Calculated properties

rev-vdW-DF2 gives As4S4SiSn3 (space group P1, No. 1) an enthalpy of formation of -0.2 eV atom⁻¹.
GGA-PBEsol gives Pb_Ag in AgCsO (space group I4/mmm, No. 139) (substituted fraction x = 1/12) a total magnetic moment per cell of 1 μB and a largest on-site spin moment of 0.071 μB.
MS2 predicts that rock-salt PoSr has an atomic volume of 40 A^3/atom. As measured, it has a volume of 39.23 Å³/atom (diffraction).
LDA gives the HfO8SiTi2(100) surface (space group Imm2, No. 44) (thickness t = 9.6 Å) an electron affinity of 6.4 eV.
r²SCAN predicts that a film, in (110) orientation, of GeMnRhTi (t ≈ 13 Å, outermost Ge atoms replaced with Si) (remark: doubtful) has an electronic DOS in a window of about ±0.2 eV centered on the Fermi energy of 0.290 states/eV per atom, a spin polarization P close to the Fermi level of -17.63 % and a largest on-site spin moment of 3.437 μB.
GGA-PBEsol gives the AlIr3V2(110) surface (space group P4/mmm, No. 123) (thickness t = 7.9 Å) an electronic DOS in a window of about ±0.2 eV centered on the Fermi energy of 1.037 states/eV per atom.
HSE predicts that the Cu3Ge2La(10-10) surface (space group P63/mmc, No. 194) (thickness t = 3.5 Å) (remark: doubtful) has a WF of 3.8 eV.
vdW-DF2 gives Li_i^0 in MgS3Sr2 (space group P-3m1, No. 164) (24-atom supercell, referenced to the pure elements) (remark: doubtful: it includes the strain energy of another functional's geometry) a formation energy E_f of 1.9 eV.
r2SCAN+rVV10 predicts that a sheet of TaNi2Te3 (space group P21/m) (2 layers) has a WF of 4.7 eV.
PBEsol+DMFT predicts that V_Ti^0 (next to 4 Ti and 12 Zn) in ordered Zr0.25Ti0.75Zn2 (space group P3m1, No. 156) (36-atom simulation cell) has a largest screened d-shell local moment in the paramagnetic phase of 1.064 μB and a max. instantaneous d moment of 1.955 μB.
HSE predicts that Fe_V in B2Mg2Rh5V (space group P4/mbm, No. 127) (substituted fraction x = 1/4) has an electronic DOS in a window of about ±0.4 eV centered on the Fermi energy of 0.196 states/eV per atom, a spin polarization P close to the Fermi level of 13.80 %, a total magnetic moment per cell of 5.931 μB and a largest on-site spin moment of 3.709 μB.
rev-vdW-DF2 gives the (001) surface of SrAgTaS4 (space group P21/m) (7.7 Å film) (remark: doubtful: it includes the strain energy of another functional's geometry) a surface energy σ of 0.5 J/m^2.
r²SCAN gives V_Sr^0 in Ge2O5Sr (space group P-1, No. 2) (48-atom supercell, referenced to the pure elements) a formation energy E_f of 10.6 eV.
GAM gives Bi2CsCuS4 (space group Cmcm, No. 63) (remark: doubtful: it includes the strain energy of another functional's geometry) an enthalpy of formation of -0.4 eV atom⁻¹.
GGA-PBEsol gives Co5CrGa4 (space group P4/mmm, No. 123) an atomic volume of 11 A^3/atom.
HSE predicts that BiCsGaH (space group P3m1, No. 156) (remark: doubtful: it includes the strain energy of another functional's geometry) has an enthalpy of formation of -0.3 eV atom⁻¹.
PET-MAD-S 1.6 (machine-learned potential) predicts that AuGaMg6 (space group I4/mmm, No. 139) has an enthalpy of formation of -0.2 eV atom⁻¹.
r²SCAN gives a film, in (100) orientation, of Cu5NiPt4 (≈13-Å-thick layer with the outermost Cu substituted by Co, indices in the ordered crystal's lattice basis) a WF of 4.8 eV.
r2SCAN+D3(BJ) gives a two-dimensional (2D) nanosheet of CdH3I3S (space group P1, No. 1) (4 layers thick) a mh* (harmonic average over directions) of 1.506 m_e.
HSE gives CsI3Ni (space group P63/mmc, No. 194) (remark: not the ground state) a largest on-site spin moment of 1.559 μB.
MACE-MPA-0 (machine-learned potential) gives LaMgRu (space group P-62m, No. 189) (remark: without LO-TO splitting) a top zone-centre optical mode of 280 cm^-1.
HISS predicts that a film, in (100) orientation, of Al2Ga2Mn3 (≈8-Å-thick layer with the outermost Al substituted by Sn, indices in the ordered crystal's lattice basis) has a computed Eg of 0.0 eV.
vdW-DF-cx gives N_i^0 in Mg14SbSi (space group P-6m2, No. 187) (32-atom supercell, referenced to the pure elements) (remark: doubtful: it includes the strain energy of another functional's geometry) a formation energy E_f of -2.1 eV.
HSE gives Sb_Co in full-Heusler Co2FeSi (substituted fraction x = 1/16) a substitution energy E_sub of 5.1 eV.
LDA predicts that a neutral Nb vacancy in NbPd6Cu (space group P4/mmm) (32-atom cell) has an electronic DOS in a window of about ±0.4 eV centered on the Fermi energy of 0.962 states/eV per atom.
GGA-PBEsol gives BaMnSe6SrTi (space group P3m1, No. 156) a crystallographic density Dx of 5.603 g/cm^3, a mean NN distance of 2.639 Å, a length of lattice vector a of 6.860 Å, a lattice parameter c of 5.829 Å, a mean interatomic distance between barium and its 12 nearest neighbouring atoms of 3.466 Å and a mean interatomic distance between strontium and its 12 nearest neighbouring atoms of 3.468 Å.
MS2 predicts that Sb4Se8Si (space group F-43m, No. 216) has a median ħω of optical transitions of 3.296 eV.
HSE predicts that the Au2InMg3(110) surface (space group P4/mmm, No. 123) (thickness t = 9.4 Å) (remark: doubtful: it includes the strain energy of another functional's geometry) has a surface energy σ of 0.8 J/m^2.
GGA-PBEsol predicts that a neutral S-on-As antisite in NpAsS (space group P4/nmm) (24-atom cell) has an electronic DOS in a window of about ±0.4 eV centered on the Fermi energy of 1.719 states/eV per atom, a spin polarization P close to the Fermi level of 86.55 % and a largest on-site spin moment of 3.252 μB.
SG4 gives AsBiHg (space group R3m, No. 160) an electronic DOS in a window of about ±0.2 eV centered on the Fermi energy of 0.341 states/eV per atom and a mean Fermi velocity ⟨vF⟩ of 7.829 10⁵ m/s.
HSE predicts that the (001) surface of NiCu (space group I41/amd) (8.7 Å film) has a computed Eg of 0.0 eV.
LDA predicts that Nb_Ti^0 in N4Nb2TaTi (space group P4mm, No. 99) (32-atom supercell, referenced to the pure elements) (remark: doubtful: it includes the strain energy of another functional's geometry) has a formation energy E_f of 1.3 eV.